Computed values

With vdW-DF2, we obtain for La₂O₉Ta₂ (C2/m) an E_f of -3.19 eV per atom.
Calculations on niobium phosphide (I4₁md) with DFT-r2SCAN yield a VRH shear modulus G of 107.6 GPa, a VRH Young's modulus of 272.6 GPa, an elastic stiffness constant C11 of 342.3 GPa, an elastic stiffness constant C12 of 149.6 GPa, an elastic stiffness constant C13 of 127.7 GPa and an elastic stiffness constant C33 of 271.9 GPa. When it is measured, the C11 is 350 GPa (tetragonal non-centrosymmetric, single crystal, 77 K, ultrasound pulse-echo) and the C33 is 270 GPa (tetragonal non-centrosymmetric, single crystal, 77 K, ultrasound pulse-echo).
Calculations on wurtzite indium nitride (P6₃mc) (under uniaxial strain of +1.5% in the [0001] direction) with GFN1-xTB (tight binding) yield a minimum optical phonon frequency ω_min at the Γ point (imaginary modes negative) of 68.54 cm^-1.
Calculations on NbO₈Ti₃ (C2/m) (under uniaxial strain of -2.4% in the [100] direction) with revPBE (remark: doubtful) yield a density of states within about 0.4 eV of the Fermi energy of 0.364 states/eV per atom.
Calculations on BaIr2B2 (I4/mmm) with DFT-PBE yield a cell length a of 3.955 Å, a unit cell dimension c of 11.47 Å, a mass density of 10.06 g cm⁻³ and an average nearest-neighbor distance ⟨dNN⟩ of 2.399 Å. Experiment gives BaIr2B2 (I4/mmm) a = 3.935 Å.
With DFT-PBE, we obtain for Ba₂LaO₆Ta (C2/m) a volume per atom of 16.6 Å³ per atom.
With DFT-PBE, we obtain for Li₃STe₃V (R3m) an orientationally averaged effective hole mass (harmonic average) of 0.971 mₑ, a VRH shear modulus G of 3.69 GPa, a VRH Young's modulus of 9.64 GPa, an elastic stiffness constant C11 of 11.93 GPa and an elastic stiffness constant C12 of 4.40 GPa.
Calculations on C₂GeSn₃ (P3m1) with SCAN (remark: doubtful: it includes the strain energy of another functional's geometry) yield an E_f of 0.78 eV per atom.
Calculations on GeHgLa₂O₆ (P4/mmm) with MACE-MPA-0 (machine-learned potential) yield a volume per atom of 13.8 Å³ per atom.
With SevenNet-l3i5+D3(BJ) (machine-learned potential), we obtain for AlGaP₂ (P3m1) (at 0.5 GPa) a minimum optical phonon frequency ω_min at the Γ point (imaginary modes negative) of 95.35 cm^-1.
Calculations on L12 Co₃Ta with DFT-r2SCAN yield a volume per atom of 11.8 Å³ per atom. When it is measured, the volume is 12.36 Å³/atom (diffraction).
With DFT (LDA), we obtain for HfS₂Se₆Sn₃ (P3m1) ((0001) in-plane biaxial strain of -0.8%) a volume per atom of 23.7 Å³ per atom.
Calculations on Sc2Ga2AlN5 (R3m) with SevenNet-0 (machine-learned potential) yield a minimum optical phonon frequency ω_min at the Γ point (imaginary modes negative) of 81.02 cm^-1.
With DFT-PBE, we obtain for Co₃Ge₂SiTi₃ (P6̄) (+3% biaxial strain parallel to (101̄0), zero out-of-plane strain) a theoretical band gap Eg of 0.00 eV.
Calculations on Al2O3 (R3m) (+1.2% uniaxial strain along [0001]) with PET-MAD-S 1.6+D3(BJ) (machine-learned potential) yield a minimum optical phonon frequency ω_min at the Γ point (imaginary modes negative) of 228.7 cm^-1.
Calculations on Se₂Te₃Zn₅ (Cm) with PET-OMAD-S (machine-learned potential) yield a minimum optical phonon frequency ω_min at the Γ point (imaginary modes negative) of 47.95 cm^-1.
Calculations on ZrMoIr2Si2 (Pmc21) (at 8 GPa) with DFT-PBE yield a theoretical band gap Eg of 0.00 eV.
Calculations on spinel cadmium chromium sulfide (Fd3̄m) (+2.25% biaxial strain parallel to (001), zero out-of-plane strain) with DFT-PBE yield an average electron effective mass of 0.24 mₑ.
Calculations on 3R-CuO₂Rh ((0001) in-plane biaxial strain of +1.5%) with DFT-PBEsol yield a volume per atom of 11.7 Å³ per atom. In the lab, unstrained CuO2Rh (R-3m) shows a volume of 11.71 Å³/atom (diffraction).
With DFT-PBEsol, we obtain for Cd₃S₂Se (Cm) an average electron effective mass of 0.09 mₑ.
Calculations on InAlPAs (R3m) (-2% biaxial strain in the (0001) plane) with DFT-PBEsol yield a volume per atom of 23.4 Å³ per atom.
Calculations on InAl3P3As (Pmm2) with GFN1-xTB (tight binding) yield a volume per atom of 22.6 Å³ per atom.
Calculations on Al₂InP₃ (Cmc2₁) ((001) in-plane biaxial strain of -0.75%) with DFT-PBE yield an orientationally averaged effective hole mass (harmonic average) of 0.361 mₑ, a strain-induced change in total energy of 1.324 meV atom⁻¹ and an average in-plane normal stress (+ tensile, − compressive) of -1.263 GPa.
Calculations on AlGa₃In₂N₆ (Cm) ((001) in-plane biaxial strain of -3%) with DFT-PBEsol yield an orientationally averaged effective hole mass (harmonic average) of 0.355 mₑ, a strain-induced change in total energy of 22.01 meV atom⁻¹ and an average in-plane normal stress (+ tensile, − compressive) of -9.616 GPa.
Calculations on BiI₆Na₂Rb (Fm3̄m) with PBE0 yield a theoretical minimum direct band gap of 4.084 eV.
Calculations on NiBi2SnO6 (R3) with DFT-PBEsol yield a volume per atom of 12.9 Å³ per atom.
With DFT-PBE, we obtain for Al₂GaInSb₄ (Cm) a transverse elastic wave velocity in the polycrystal of 2.340 km s⁻¹ and a θD^el of 244.7 K.
Calculations on GeN₂OSi (Cm) (under uniaxial strain of +1% in the [100] direction) with DFT-PBEsol yield a cell length a of 5.703 Å, a unit-cell parameter b of 9.119 Å, a unit cell dimension c of 5.004 Å, a mass density of 3.695 g cm⁻³, an average nearest-neighbor distance ⟨dNN⟩ of 1.722 Å and a shortest center-to-vertex distance in the N coordination polyhedron of 1.724 Å.
With PET-OMat-S (machine-learned potential), we obtain for Co₂Ni₂Pt (R3m) a VRH shear modulus G of 98.30 GPa, a VRH Young's modulus of 253.5 GPa, an elastic stiffness constant C11 of 373.4 GPa, an elastic stiffness constant C12 of 141.7 GPa, an elastic stiffness constant C13 of 103.8 GPa and an elastic stiffness constant C33 of 361.4 GPa.
Calculations on Ga₃Mg₂O₈Sc (Cm) (+1.5% biaxial strain parallel to (001), zero out-of-plane strain) with DFT-PBE yield an average nearest-neighbor distance ⟨dNN⟩ of 1.989 Å, a shortest center-to-vertex distance in the Ga coordination polyhedron of 1.899 Å and a distance from Ga to its farthest first-shell neighbor of 2.154 Å.
With DFT (LDA), we obtain for Al₃BN₄ (P4̄3m) a volume per atom of 9.0 Å³ per atom.
With GFN1-xTB (tight binding), we obtain for WSSe (P3m1) a volume per atom of 17.9 Å³ per atom.